Computed values

monoclinic TiPt3SSe7 in Pm by r²SCAN+D3(BJ) -> V/N 21.4 Å³ per atom
tetragonal barium aluminum tantalate in P4/mmm by PET-OMat-S (machine-learned potential) -> lowest ω_opt(Γ) (< 0 if imaginary) 97.19 cm⁻¹
monoclinic ScInCd2Al2O8 in Pm, under an applied pressure of 3 GPa by DFT-PBE -> average electron effective mass 0.31 m0
TaNb2B2 in P4/mbm by DFT-r2SCAN -> V/N 12.7 Å³ per atom
BAl2As3 in P3m1 by DFT (LDA) -> computed minimum direct energy gap 0.385 eV
tetragonal GeSi5 in I-4m2, under an applied pressure of 4 GPa by DFT-PBEsol (remark: without LO-TO splitting) -> highest Γ-point phonon frequency 518 cm⁻¹
sphalerite-type cadmium telluride by LDA+U -> Poisson's ratio from the Hill-averaged bulk and shear moduli 0.353, polycrystalline longitudinal elastic wave velocity vl 3.315 km/s, speed of sound (shear waves, polycrystal) 1.580 km/s, Debye temperature from elastic constants 164.7 K; vs lab value: Poisson's ratio 0.4, longitudinal speed of sound 3.4 km/s (zincblende, 300 K), transverse speed of sound 1.7 km/s (zincblende, 300 K), Debye temperature 158 K (from elastic constants, from measured elastic constants)
trigonal HfGeSi2O8 in P3m1, under an applied pressure of 4.5 GPa by BLYP -> hole eff. mass (directional harmonic avg.) 1.681 m0